Calculations on orthorhombic bismuth chromite with r2SCAN+U yield a site magnetic moment (max.) of 2.43 Bohr magnetons, a saturation magnetization of 0.00 T and an E(lowest non-FM order) − E(FM) of -11 meV per magnetic atom. When BiCrO3 (C2/c) is measured, the saturation moment per atom is 0.01 μB (in a saturating field, approximate weak net moment of antiferromagnet, below 120 K). When BiCrO3 (monoclinic distorted perovskite, C2/c) is measured, the ordered moment is 2.55 μB (powder, for Cr, neutron diffraction).
Calculations on zinc-blende manganous oxide with HSE06 yield a site magnetic moment (max.) of 4.00 Bohr magnetons, a saturation magnetization of 0.00 T and an E(lowest non-FM order) − E(FM) of -205 meV per magnetic atom. When MnO (rock-salt, Fm-3m) is measured, the ordered moment is 4.7 μB (for Mn).
With r2SCAN+rVV10, we obtain for CsRuCl3 (#221) a site magnetic moment (max.) of 1.34 Bohr magnetons, a saturation magnetization of 0.16 T, an abs((N_↑ − N_↓)/(N_↑ + N_↓)) at E_F of 77 % and an E(lowest non-FM order) − E(FM) of 69 meV per magnetic atom.
Calculations on CsMnF4 (#148) with PBE yield a site magnetic moment (max.) of 3.07 Bohr magnetons, a saturation magnetization of 0.38 T and an E(lowest non-FM order) − E(FM) of 5 meV per magnetic atom. When CsMnF4 (phase not stated) is measured, the ordered moment is 4.04 μB (for Mn, 2.2 K, neutron powder diffraction).